Within DFT-PBEsol, a S(F) center in cubic europium(II) fluoride (substitution level 1/16) is found to have a density of states within about 0.4 eV of the Fermi level of 0.385 states/eV per atom, a spin polarisation near the Fermi level of 98.77 %, a net spin moment of the cell of 55 μB and a largest spin moment on one atom of 6.596 μB.
the Cd1 O3 Pd1 (010) surface (Cc, No. 9) (14.2-Å-thick slab) was studied in SevenNet-l3i5+D3(BJ) (machine-learned potential), where its surface energy equals 0.6 J/m².
Within PET-MAD-S 1.6+D3(BJ) (machine-learned potential), Sn5GeN8 (Pm) (remark: doubtful: the cell and its end members may not have kept one structure) is found to have an energy of mixing from Ge3N4 and Sn3N4 in the P63/m structure of 32.59 meV/atom.
Within HSE06@PBE, a sheet of Ga2TeSe (P3m1) (2 layers) is found to have a calculated band gap of 1.6 eV. In experiments on GaTe0.5Se0.5 (alloy, monoclinic, C2/m), the band gap is 1.8 eV (nanostructure, photoluminescence).
An In(Ge) center (site 1 of 2) in 4H-germanium (In doping level: 12.5%) was studied in RPBE (remark: doubtful), where its net spin moment of the cell equals 0.211 μB and its largest spin moment on one atom equals 0.073 μB.
the B2 ruthenium aluminide (110) surface (4.2-Å-thick slab) was studied in DFT-PBEsol, where its work function equals 4.8 eV.
As1 Mo1 P3 W1 (Cm, No. 8) was studied in r2SCAN+rVV10, where its density of states within about 0.4 eV of the Fermi level equals 0.331 states/eV per atom.
the A-gadolinia (0001) surface (11.5-Å-thick slab) was studied in DFT-PBEsol, where its net moment equals 2.8 μB per atom.
Within PBE+rVV10L, BiSbSeTe2 (C2/m) (remark: doubtful: it includes the strain energy of another functional's geometry) is found to have an energy of formation of -0.2 eV per atom.
Within optB86b-vdW, a Sb(Te) center in Mo2 S1 Se2 Te1 (P3m1, No. 156) (substitution level 1/4) (remark: doubtful: it includes the strain energy of another functional's geometry) is found to have a substitution energy of 0.9 eV.
Fe1 Mn2 Ni1 (P4mm, No. 99) was studied in PET-OMat-S (machine-learned potential), where its shear modulus (Hill average) equals 76.18 GPa, its Young's modulus (Hill average) equals 185.0 GPa, its elastic constant C11 equals 236.2 GPa, its elastic constant C12 equals -21.89 GPa, its elastic constant C13 equals 94.15 GPa and its elastic constant C33 equals 188.7 GPa.
Within DFT-PBEsol, a V(Zr)⁰ center in C1 Hf2 N3 Zr2 (P3̄m1, No. 164) (32-atom supercell, referenced to the pure elements) is found to have a defect formation energy of 5.2 eV.